Simulation summary

rev-vdW-DF2 run on Ta4NbMo2 (Cmmm) finished: density of states within about 0.4 eV of the Fermi level = 0.919 states/eV per atom
r2SCAN+rVV10 run on Ta2Pd9Ni (P4/mmm), neutral vacancy on the Ni sublattice, 48-atom supercell (remark: doubtful) finished: net spin moment of the cell = 4.744 μB
hybrid DFT (HSE06) run on CaSiO3 (Cmcm) finished: bulk modulus = 210 GPa [experiment: CaSiO3 (cubic perovskite, Pm-3m): bulk modulus 232 GPa (extrapolated to zero pressure, with K' = 4.8, multiple-anvil P-V-T)]
mBEEF run on In2GaAsSb2(100) surface (I-4m2), film 11.0 angstroms in thickness (remark: doubtful: it includes the strain energy of another functional's geometry) finished: surface energy = 0.48 J/m²
DFT (r2SCAN) run on TaPd5Zn4 (P4/mmm), (110) surface, 8.0 Å film finished: work function = 4.47 eV
HSEsol run on Ba2Au3Sn4Ge (P-4m2), neutral antisite Ge on the Sn sublattice (site 1 of 3), 30-atom supercell finished: density of states within about 0.4 eV of the Fermi level = 0.329 states/eV per atom
HISS run on ScBiO3(001) surface (P2_1/c), film 11.3 angstroms in thickness finished: electron affinity = 1.90 eV
DFT (PBEsol) run on H8CdCuO4Cl4 (P-1), N substituting for O (2-fold site), 1 in every 8 substituted finished: lattice constant a = 3.961 Å, lattice constant b = 6.953 Å, lattice constant c = 8.610 Å, mean distance from the doped site to its 2 nearest neighbours = 1.037 Å, change in volume per atom = 1.309 %
DFT (PBEsol) run on CoNi3 (R-3m) finished: bulk modulus = 235 GPa
r2SCAN-L run on NaCl-type YSb finished: volume = 29.7 Å³ per atom [experiment: volume 29.28 Å³/atom (diffraction)]
DFT (PBEsol) run on NbO2 (Pnma) finished: formation energy = -2.48 eV per atom [experiment: NbO2 (I41/a): formation enthalpy -799.3 kJ/mol (298 K)]
PET-MAD-S 1.6+D3(BJ) (machine-learned potential) run on B3N2P (C222), neutral vacancy on the N sublattice (site 3 of 3), 24 atoms per supercell, pure elements as reference finished: formation energy = 4.30 eV
MACE-MPA-0 (machine-learned potential) run on Hg2SSe (I-42d) finished: bulk modulus = 43 GPa
DFT (r2SCAN) run on Mg4IrPdGe2 (P-6m2), Sn substituting for Ge (next to 3 Ir), doped with 12.5% tin finished: lattice constant a = 4.363 Å, lattice constant c = 8.611 Å, mean distance from the doped site to its 3 nearest neighbours = 2.614 Å, change in volume per atom = 1.421 %
DFT (r2SCAN) run on BaAgVTe3(100) surface (P2_1/m), film 7.8 angstroms in thickness finished: surface energy = 0.47 J/m²
SCAN run on Mg3CdO4 (Cmmm) finished: computed widest gap near the Fermi level = 3.015 eV, computed gap between filled and empty levels = 3.015 eV